## GaHf2Sb3 in P-4m2, no. 115
DFT (r2SCAN) results
cell length a: 3.909 angstrom
c: 8.687 angstrom
experimental value: a = 3.898, c = 8.627 Å (X-ray powder diffraction)

## Be/Ti co-substituted wurtzite GaN with cation-site fractions of 12.5% Be and 12.5% Ti, fully relaxed Ga36Be6Ti6N48 supercell, one special quasi-random structure
hybrid DFT (HSE06) results
remark: not checked against measurements
cell length a: 3.160 angstrom
lattice parameter c: 5.088 angstrom

## rutile TiO2 with 1 Gd for Ti and 1 F for O in 8 formula units, lowest arrangement found, stress-free, space group P1, the ideal rutile cell's axes a ≤ b
DFT (LDA) results
remark: not checked against measurements
a-axis length: 4.641 angstrom
cell length b: 4.644 angstrom
c: 3.002 angstrom
volume per formula unit: 32.32 Å^3
maximum lattice angle deviation from 90°: 2.6 deg

## polar Pca2₁ HfO2 containing Sr on 3.12% of cation sites together with compensating O-site vacancies on 1.56% of O sites, (111) film, -1% epitaxial strain, one Hf31SrO63 SQS supercell
r²SCAN+rVV10 results
remark: not checked against measurements
cell length a: 5.221 angstrom
b-axis length: 5.005 angstrom
lattice parameter c: 5.049 angstrom

## polar orthorhombic (Pca21) HfO2 with Sn on 6.25% of the cation sites, fully relaxed Hf30Sn2O64 supercell, one special quasi-random structure
DFT (r2SCAN) results
remark: not checked against measurements
cell length a: 5.255 angstrom
b-axis length: 5.027 angstrom
lattice parameter c: 5.062 angstrom

## zinc blende GaN with Nd on 16.7% of the cation sites, stress-free, one quasi-random Ga40Nd8N48 cell
r²SCAN+rVV10 results
remark: not checked against measurements
cell length a: 4.643 angstrom

## CaAl4 in I4/mmm, no. 139
DFT (r2SCAN) results
cell length a: 4.3331 angstrom
c: 11.1918 angstrom
experimental value: a = 4.36 Å (BaAl4 type)

## W2N in I4_1/amd, no. 141
DFT (PBEsol) results
remark: the lattice has imaginary phonons at 295 K in one or more functionals
cell length a: 4.2499 angstrom
c: 7.9092 angstrom

## polar orthorhombic (Pca21) Hf0.5Zr0.5O2 with Ge on 3.12% of the cation sites and Ti on 3.12% of the cation sites, stress-free, one quasi-random Hf15Zr15GeTiO64 cell
DFT (PBEsol) results
remark: not checked against measurements
cell length a: 5.250 angstrom
b-axis length: 5.015 angstrom
lattice parameter c: 5.044 angstrom

## polar orthorhombic (Pca21) Hf0.5Zr0.5O2 with Si on 6.25% of the cation sites, (001) film, -2% epitaxial strain, one Hf15Zr15Si2O64 SQS supercell
DFT (LDA) results
remark: not checked against measurements
cell length a: 5.122 angstrom
b-axis length: 4.880 angstrom
lattice parameter c: 5.049 angstrom

## AlN in the flat-layer P6_3/mmc-type hexagonal structure (planarity imposed), 33.3% of cation sites occupied by Gd, epitaxially strained to the (0001) plane of the wurtzite phase at 0% biaxial strain, single Al32Gd16N48 SQS
DFT (LDA) results
remark: not checked against measurements
cell length a: 3.327 angstrom
lattice parameter c: 4.947 angstrom

## anatase TiO2 with 7 Sn for Ti in 8 formula units, one quasi-random cell, stress-free, space group P-42m, the ideal anatase cell's axes a ≤ b
DFT (PBEsol) results
remark: not checked against measurements
a-axis length: 3.971 angstrom
cell length b: 3.971 angstrom
c: 10.252 angstrom
volume per formula unit: 40.41 Å^3

## Cu in Fm-3m, no. 225, P = 4 GPa, hydrostatic and constant
DFT (PBEsol) results
cell length a: 3.536 angstrom
experimental value: Cu (fcc, Fm-3m) at ambient pressure: a = 3.61 Å (298 K)

## Heusler InCu2Sc
DFT (r2SCAN) results
cell length a: 6.363 angstrom
experimental value: a = 6.362 Å (MnCu2Al type)

## layered hexagonal (held flat) AlN with Ca on 8.33% of the cation sites and Si on 8.33% of the cation sites, clamped to the wurtzite phase's (0001) plane at 0% biaxial strain, one quasi-random Al40Ca4Si4N48 cell
r²SCAN+rVV10 results
remark: not checked against measurements
cell length a: 3.141 angstrom
lattice parameter c: 4.475 angstrom

## TlLi3 in Fm-3m, no. 225
DFT (PBEsol) results
cell length a: 6.588 angstrom
experimental value: a = 6.671 Å (Fe3Al type (D0_3))

## wurtzite BeO with Zn on 33.3% of the cation sites, stress-free, one quasi-random Be32Zn16O48 cell
r²SCAN+rVV10 results
remark: not checked against measurements
cell length a: 2.867 angstrom
lattice parameter c: 4.649 angstrom

## rutile TiO2 with 2 N for O and 1 O vacancy in 8 formula units, lowest arrangement found, stress-free, space group Imm2, the ideal rutile cell's axes a ≤ b
DFT (LDA) results
remark: not checked against measurements
a-axis length: 4.570 angstrom
cell length b: 4.570 angstrom
c: 2.963 angstrom
volume per formula unit: 30.94 Å^3
maximum lattice angle deviation from 90°: 1.8 deg

## Zn/Hf co-doped zinc-blende GaN (4.17% Zn and 4.17% Hf, as fractions of cation sites), fully relaxed Ga44Zn2Hf2N48 supercell, one special quasi-random structure
DFT (LDA) results
remark: not checked against measurements
cell length a: 4.478 angstrom

## perovskite SrHfO3 with 1 Al and 1 Nb both substituting for Hf per 8 formula units, zero-stress geometry in P-1, lowest-energy atomic arrangement found, axes chosen so that apc ≤ bpc ≤ cpc
DFT (PBEsol) results
remark: not checked against measurements
a-axis length: 4.024 angstrom
cell length b: 4.025 angstrom
c: 4.034 angstrom
volume per formula unit: 65.35 Å^3
average M–X–M angle between connected octahedra: 161.2 deg
maximum lattice angle deviation from 90°: 0.1 deg

## (111) superlattice composed of the perovskites SrTiO3 and CaHfO3, 1 and 1 cation planes in turn, stress-free, space group Pc, pseudocubic axes a ≤ b ≤ c
DFT (PBEsol) results
remark: not checked against measurements
a-axis length: 3.930 angstrom
cell length b: 3.944 angstrom
c: 3.944 angstrom
volume per formula unit: 61.13 Å^3
average M–X–M angle between connected octahedra: 155.3 deg
maximum lattice angle deviation from 90°: 0.7 deg

## GaN in the flat-layer P6_3/mmc-type hexagonal structure (planarity imposed), 50% of cation sites occupied by Sc, epitaxially strained to the (0001) plane of the wurtzite phase at 0% biaxial strain, single Ga24Sc24N48 SQS
r²SCAN+rVV10 results
remark: not checked against measurements
cell length a: 3.383 angstrom
lattice parameter c: 4.701 angstrom

## polar orthorhombic (Pca21) ZrO2 with Al on 6.25% of the cation sites, Ce on 3.12% of the cation sites and compensating vacancies on 1.56% of the O sites, stress-free, one quasi-random Zr29Al2CeO63 cell
hybrid DFT (HSE06) results
remark: not checked against measurements
cell length a: 5.266 angstrom
b-axis length: 5.051 angstrom
lattice parameter c: 5.069 angstrom

## SrZrO3 perovskite, (001) thin film at a biaxial misfit strain of +1%, Pnma symmetry, a ≤ b in pseudocubic notation
DFT (LDA) results
remark: not checked against measurements
a-axis length: 4.096 angstrom
cell length b: 4.096 angstrom
c: 4.022 angstrom
volume per formula unit: 67.47 Å^3
average M–X–M angle between connected octahedra: 154.6 deg